DFT results

compound	symmetry	case	method	remark	result	experimental value
rock-salt zirconium nitride	-	-	PBE	-	transverse speed of sound in a polycrystal 4.523 km/s; elastic Debye temperature 650.9 K	Debye temperature = 515 K (calorimetric, heat capacity)
Al<sub>2</sub>Ti	#65	(001) biaxial strain, ε = +1.5%	PET-OMat-S (machine-learned potential)	-	energy relative to the unstrained cell 4.242 meV/atom; mean in-plane stress, positive in tension 2.780 GPa	-
HfSiO4	Cmmm	at 6 GPa	PBE0@PBE	-	calculated smallest direct gap 4.477 eV	-
SbTeI	P21/c	-	optB88-vdW	doubtful	hole mass (harmonic mean over directions) 0.584 m_e	-